Simulation summary

NiAs-type IrSn (space group P63/mmc) by DFT (PBEsol) -> average volume per atom 19.2 A^3/atom; vs experimental value: volume = 19.05 Å³/atom (diffraction)